First-principles data

DFT-PBEsol gives GeSi₅C₅Sn (P3m1, trigonal) (under biaxial strain of +1.6% in the (0001) plane) (remark: without LO-TO splitting) a highest-frequency Γ mode without LO–TO splitting of 855 cm^-1.

DFT (r2SCAN) predicts that VRu₂Zn (P4/mmm, tetragonal) (-0.5% axial strain in the [110] direction) (remark: without LO-TO splitting) has a highest-frequency Γ mode without LO–TO splitting of 272 cm^-1.

BEEF-vdW gives InAlS₃ (C2/m, monoclinic) a heat of formation of -0.8 eV atom⁻¹.

DFT (LDA) gives TaW5 (Cmmm) (at 6 GPa) a V/N of 15 Å³ per atom.

DFT (r2SCAN) gives LuSeF (P4/nmm) a V/N of 17 Å³ per atom.

DFT (r2SCAN) gives Co3NiTe8 (R-3) an electronic DOS in a window of about ±0.4 eV centered on the Fermi energy of 0.655 states/eV per atom and a mixing energy relative to NiTe₂ and CoTe₂ in the Pa-3 structure of -2.988 meV atom⁻¹.

hybrid DFT (HSE06) gives SrFe2C2 (I4/mmm) a heat of formation of 0.5 eV atom⁻¹.

hybrid DFT (HSE06) gives double perovskite NaBa₂O₆I a calculated E_gap of 4.6 eV.

DFT (LDA) gives HfPtSe₃Te (P3m1, trigonal) a heat of formation of -0.8 eV atom⁻¹.

As measured, SiP (Cmc21) at ambient pressure has a volume of 20.64 Å³/atom (293 K, diffraction). PET-MAD-S 1.6+D3(BJ) (machine-learned potential) gives SiP (R3m) (at 2 GPa) a V/N of 19 Å³ per atom.

DFT-PBEsol gives Y₄AsN₃ (Pm-3m, cubic) a polycrystalline shear modulus in the Voigt-Reuss-Hill approximation of 96.21 GPa, a Hill Young's modulus EH of 231.0 GPa, an ω_max(Γ) of the simulation cell of 348.8 cm^-1, a VRH Poisson's ratio of 0.201, a polycrystalline P-wave velocity of 6.650 km s⁻¹ and an isotropic aggregate VS of 4.070 km s⁻¹.

rVV10 predicts that Sn₂S₃ (P-3m1, trigonal) (remark: without LO-TO splitting) has a highest-frequency Γ mode without LO–TO splitting of 270 cm^-1.

DFT (r2SCAN) predicts that AgGaSSe (I212121) has a density ρ of 5.191 g/cm3, a nearest-neighbor distance averaged over all atoms of 2.389 Å, a lattice parameter a of 5.765 Å, a b of 5.986 Å, a length of lattice vector c of 10.70 Å and a mean Ga-site bond distance (CN = 4) of 2.354 Å.

hybrid DFT (HSE06) gives Sr₂RuCdO₆ (C2/m, monoclinic) a net magnetization of 0.2 μ_B/atom.

DFT (r2SCAN) predicts that ordered CuSn₀.₅Ge₀.₅P₂ (I-4, tetragonal) has a phonon resistivity ρph perpendicular to c at T = 300 K of 32.42 uOhm cm, a phonon-limited resistivity along the c axis at 300 K of 29.06 uOhm cm, a dimensionless electron–phonon coupling λel-ph of 0.577 and a mean free path of electrons at 300 K of 6.116 nm.

r2SCAN-L gives BaSr₂SnC (P4/mmm, tetragonal) a calculated E_gap of 0.0 eV.